As measured, SrRuO3 (Pnma) has a net moment of 0.324 μB/atom (roughly, extrapolated to 0 K, by SQUID magnetometry, on a single crystal). Calculations on tetragonal perovskite SrRuO3 (I4/mcm, tetragonal) (under uniaxial strain of +1% in the [001] direction) with r2SCAN yield a net spin moment of 0.4 Bohr magnetons per atom. With PBEsol, we obtain for TiV2MoO6 (R3) (+2.4% biaxial strain in the (11-20) plane) a net spin moment of 0.2 Bohr magnetons per atom.